Computed values

| Compound | Space group | Functional | Result | expt. |
|---|---|---|---|---|
| Ca4Mg3In | R-3m | r2SCAN | number of 5s electrons per indium atom in filled states 1.7; In 5s-band center vs. E_F (occupied states) -5.19 eV; number of 5p electrons per indium atom in filled states 3.7; In 5p-band center vs. E_F (occupied states) -1.28 eV | - |
| NpSe4Br6 | P-1 | r²SCAN+rVV10 | average atomic basin volume of neptunium from Bader analysis 19.5 Å³; average atomic basin volume of selenium from Bader analysis 26.6 Å³; average atomic basin volume of bromine from Bader analysis 37.3 Å³ | - |
| InRuNbMg | F-43m | r2SCAN | first-order pressure coefficient of the electronic gap 0.9 meV/GPa; calculated ∂E_g/∂(ln V) -0.13 eV; calculated direct band gap deformation potential ∂E_g,dir/∂ln V -1.84 eV; bulk modulus under hydrostatic loading 153 GPa | - |
| TmKS2 | R-3m | r2SCAN | V/N 25 Å³/atom | volume 24.92 Å³/atom (293 K, diffraction) |